tetragonal Ca-Cu-Ag compound Ca10CuAg (I4/mmm, tetragonal); LDA; average volume per atom 33 Å^3/atom
rhombohedral Cd6ZnSe3Te4 (R3m, rhombohedral); PBEsol; lowest q = 0 optical phonon frequency ν_opt (minus sign if imaginary) 16.92 1/cm
orthorhombic SiO2 (silicon dioxide) (C222_1, orthorhombic), +2.4% shear strain between [100] and [010]; PBEsol (remark: without LO-TO splitting); maximum zone-center phonon frequency (no LO-TO splitting) 1232 1/cm [experimental value: unstrained SiO2 (rutile (stishovite), P42/mnm): highest zone-centre phonon 967 cm⁻¹ (Raman scattering)]
hexagonal Zr-Ni-Al compound ZrNiAl (P6_3/mmc, hexagonal); WC; density of states within about 0.2 eV of the Fermi energy 0.539 states/eV per atom
tetragonal SrAl2S4 (strontium thioaluminate) (I422, tetragonal); LDA; average volume per atom 22 Å^3/atom
tetragonal Ga5SbAs4 (I-4, tetragonal); r2SCAN+SOC; average volume per atom 24 Å^3/atom
Zr4Nb4AlGa3 (Amm2); r²SCAN; density of states within about 0.4 eV of the Fermi energy 0.752 states/eV per atom; maximum phonon frequency at Γ (simulation cell) 336.8 1/cm
MoP (P-6m2), +1.5% biaxial strain in the (0001) plane, other dimensions held; optB88-vdW; ρ0λ within the basal plane 13.15 10⁻¹⁶ Ω m²; product of resistivity and electron mean free path along the c direction 9.353 10⁻¹⁶ Ω m²; total energy per atom referenced to zero strain 8.570 meV atom⁻¹; average in-plane normal stress (+ tensile, − compressive) 6.295 GPa
hexagonal Mn-Au compound MnAu5 (P-62m, hexagonal); LDA (VWN); density of states within about 0.2 eV of the Fermi energy 0.453 states/eV per atom; spin polarization around the Fermi energy -31.72 %; maximum site-projected spin moment 4.031 μB
Pt3Mg (Cmmm); HSE06; average volume per atom 15 Å^3/atom [experimental value: Pt3Mg (P4/mmm): volume 14.00 Å³/atom (diffraction)]
rhombohedral AlB3N3P (R3m, rhombohedral); HSE06; lowest q = 0 optical phonon frequency ν_opt (minus sign if imaginary) 154.0 1/cm
monoclinic InOF (indium oxyfluoride) (P2_1/c, monoclinic); r²SCAN; εs 15